Calculated properties

Q: What does DFT-PBE give for CaHf2O6Sr (No. 123)?
A: The length of lattice vector a is 5.827 angstrom, the lattice parameter c is 4.120 angstrom, the density ρ is 6.895 g/cm³, the average nearest-neighbor distance is 2.230 angstrom, the shortest Hf nearest-neighbour distance is 2.060 angstrom and the distance from Hf to its farthest first-shell neighbor is 2.060 angstrom.

Q: What does DFT-PBE give for CoH3Zr (No. 63) (+1.5% biaxial strain in the (001) plane)?
A: The length of lattice vector a is 3.590 angstrom, the length of lattice vector b is 10.53 angstrom, the lattice parameter c is 4.253 angstrom, the density ρ is 6.329 g/cm³, the average nearest-neighbor distance is 1.758 angstrom and the shortest Zr nearest-neighbour distance is 2.152 angstrom.
Measurements on CoH3Zr (Cmcm) find a = 3.527, b = 10.463, c = 4.343 Å (powder, 298 K, diffraction, on the paper's own axes). Measurements on unstrained CoH3Zr (Cmcm) find a density of 6.5 g/cm³.

Q: What does DFT-PBE give for C4Hf4NZr (No. 160)?
A: The length of lattice vector a is 3.284 angstrom, the lattice parameter c is 40.13 angstrom, the density ρ is 11.53 g/cm³ and the average nearest-neighbor distance is 2.297 angstrom.

Task: estimate the DFT-r2SCAN result for AsCo (No. 194).
Answer: length of lattice vector a 3.528 angstrom, lattice parameter c 4.983 angstrom, density ρ 8.275 g/cm³ and average nearest-neighbor distance 2.388 angstrom
Experiment gives AsCo (modderite, Pnma) a density of 8.28 g/cm³ (calculated from X-ray cell).

Q: What does DFT-PBEsol give for L12 GaPt3 (+0.75% uniaxial strain along [111])?
A: The length of lattice vector a is 3.893 angstrom, the density ρ is 18.43 g/cm³, the average nearest-neighbor distance is 2.744 angstrom, the shortest Ga nearest-neighbour distance is 2.744 angstrom, the distance from Ga to its farthest first-shell neighbor is 2.762 angstrom and the mean ε_trans is -0.220 %.
When unstrained GaPt3 (γ', AuCu3 type, Pm-3m) is measured, a = 3.892 Å.

Task: estimate the DFT-r2SCAN result for Ta5WN3 (Cm).
Answer: length of lattice vector a 5.264 angstrom, length of lattice vector b 9.111 angstrom, lattice parameter c 4.936 angstrom, density ρ 15.86 g/cm³, average nearest-neighbor distance 2.126 angstrom and β (conventional cell) 90.36 deg

Task: estimate the DFT-PBEsol result for LiMg7 (No. 187) (+0.5% biaxial strain in the (0001) plane).
Answer: length of lattice vector a 6.373 angstrom, lattice parameter c 5.049 angstrom, density ρ 1.656 g/cm³, average nearest-neighbor distance 3.118 angstrom, shortest Li nearest-neighbour distance 3.110 angstrom and distance from Li to its farthest first-shell neighbor 3.187 angstrom

Task: estimate the DFT-PBE result for CaMgTa2N4 (I-4m2) (-1.5% biaxial strain in the (001) plane).
Answer: length of lattice vector a 4.375 angstrom, lattice parameter c 9.132 angstrom, density ρ 9.162 g/cm³, average nearest-neighbor distance 2.189 angstrom, shortest Mg nearest-neighbour distance 2.189 angstrom and distance from Mg to its farthest first-shell neighbor 2.325 angstrom

Task: estimate the DFT-PBEsol result for Ag3BiGaNi3 (No. 25).
Answer: length of lattice vector a 3.912 angstrom, length of lattice vector b 5.556 angstrom, lattice parameter c 5.886 angstrom, density ρ 10.10 g/cm³, average nearest-neighbor distance 2.563 angstrom and shortest Ag nearest-neighbour distance 2.642 angstrom

Q: What does DFT-PBEsol give for NiPtSi2 (No. 31) (+1.2% uniaxial strain along [100])?
A: The length of lattice vector a is 3.541 angstrom, the length of lattice vector b is 5.320 angstrom, the lattice parameter c is 5.725 angstrom, the density ρ is 9.544 g/cm³, the average nearest-neighbor distance is 2.347 angstrom and the shortest Si nearest-neighbour distance is 2.342 angstrom.

Q: What does DFT-PBEsol give for AsGaIn3Sb3 (No. 8)?
A: The length of lattice vector a is 14.74 angstrom, the length of lattice vector b is 4.463 angstrom, the lattice parameter c is 7.749 angstrom, the density ρ is 5.652 g/cm³, the average nearest-neighbor distance is 2.649 angstrom and the β (conventional cell) is 100.0 deg.

Q: What does DFT-PBE give for Al2Co2GaNd (No. 63)?
A: The length of lattice vector a is 9.814 angstrom, the length of lattice vector b is 7.720 angstrom and the lattice parameter c is 5.257 angstrom.

Q: What does PBE+D3(BJ) give for ILuO (No. 129) (+1% biaxial strain in the (001) plane)?
A: The length of lattice vector a is 3.894 angstrom, the lattice parameter c is 9.012 angstrom, the density ρ is 7.727 g/cm³, the average nearest-neighbor distance is 2.589 angstrom, the shortest I nearest-neighbour distance is 3.329 angstrom and the distance from I to its farthest first-shell neighbor is 4.175 angstrom.
Experimentally, unstrained ILuO (P4/nmm) has a = 3.85 Å.

Q: What does DFT-PBE give for HfO9Sr3Ti2 (No. 123)?
A: The length of lattice vector a is 4.026 angstrom, the lattice parameter c is 11.97 angstrom, the density ρ is 5.827 g/cm³ and the average nearest-neighbor distance is 2.141 angstrom.

Task: estimate the DFT-PBE result for HfN5Nb4 (No. 139) (+1.5% uniaxial strain along [001]).
Answer: length of lattice vector a 3.116 angstrom, lattice parameter c 22.95 angstrom, density ρ 9.240 g/cm³, average nearest-neighbor distance 2.214 angstrom, shortest Nb nearest-neighbour distance 2.220 angstrom and distance from Nb to its farthest first-shell neighbor 2.474 angstrom

Q: What does DFT-r2SCAN give for SiO2 (P6422)?
A: The length of lattice vector a is 5.062 angstrom, the lattice parameter c is 5.544 angstrom, the density ρ is 2.433 g/cm³, the average nearest-neighbor distance is 1.609 angstrom and the shortest Si–X distance (X any atom) is 1.609 angstrom.
When SiO2 (P6422) is measured, a = 5.01, c = 5.47 Å (β-quartz, high-temperature phase) and the density is 2.533 g/cm³ (β-quartz).

Task: estimate the DFT-PBEsol result for CuLiN2Pb (No. 115).
Answer: length of lattice vector a 3.741 angstrom, lattice parameter c 4.573 angstrom, density ρ 7.931 g/cm³, average nearest-neighbor distance 2.182 angstrom, shortest Li nearest-neighbour distance 2.260 angstrom and distance from Li to its farthest first-shell neighbor 2.287 angstrom

Task: estimate the DFT-PBEsol result for AsBInSb (No. 25) (-0.5% biaxial strain in the (001) plane).
Answer: length of lattice vector a 3.411 angstrom, length of lattice vector b 4.027 angstrom, lattice parameter c 6.455 angstrom, density ρ 6.035 g/cm³, average nearest-neighbor distance 2.276 angstrom and shortest B nearest-neighbour distance 2.060 angstrom

Task: estimate the PBE+D3(BJ) result for Cl3Zr (No. 193).
Answer: length of lattice vector a 6.299 angstrom, lattice parameter c 5.996 angstrom, density ρ 3.185 g/cm³, average nearest-neighbor distance 2.539 angstrom, shortest Zr nearest-neighbour distance 2.539 angstrom and distance from Zr to its farthest first-shell neighbor 2.539 angstrom
When it is measured, a = 6.384, c = 6.134 Å (powder, Guinier X-ray diffraction). When Cl3Zr (phase not stated) is measured, the density is 3.05 g/cm³.

Q: What does PBE+D3(BJ) give for MoS8W3 (No. 25) (+0.8% biaxial strain in the (010) plane)?
A: The length of lattice vector a is 3.179 angstrom, the length of lattice vector b is 12.10 angstrom, the lattice parameter c is 5.505 angstrom, the density ρ is 7.090 g/cm³, the average nearest-neighbor distance is 2.410 angstrom and the shortest W nearest-neighbour distance is 2.404 angstrom.

Q: What does DFT-PBEsol give for O2Rh (No. 225)?
A: The length of lattice vector a is 4.846 angstrom, the density ρ is 7.873 g/cm³ and the average nearest-neighbor distance is 2.098 angstrom.
Experimentally, O2Rh (tetragonal, P42/mnm) has a density of 7.2 g/cm³ (298 K).

Task: estimate the DFT-r2SCAN result for Ge4Si2Ta3 (No. 5).
Answer: length of lattice vector a 8.504 angstrom, length of lattice vector b 4.910 angstrom, lattice parameter c 6.680 angstrom, density ρ 10.59 g/cm³, average nearest-neighbor distance 2.605 angstrom and β (conventional cell) 90.16 deg

Task: estimate the DFT-PBEsol result for Ni3Pd4 (No. 166) (+3% biaxial strain in the (0001) plane).
Answer: length of lattice vector a 2.746 angstrom, lattice parameter c 43.32 angstrom, density ρ 10.60 g/cm³, average nearest-neighbor distance 2.520 angstrom, shortest Ni nearest-neighbour distance 2.404 angstrom and distance from Ni to its farthest first-shell neighbor 2.746 angstrom

Q: What does DFT-PBEsol give for GeO8Si2Sn (No. 10)?
A: The length of lattice vector a is 4.396 angstrom, the length of lattice vector b is 2.874 angstrom, the lattice parameter c is 8.845 angstrom, the density ρ is 5.580 g/cm³, the average nearest-neighbor distance is 1.829 angstrom and the β (conventional cell) is 90.83 deg.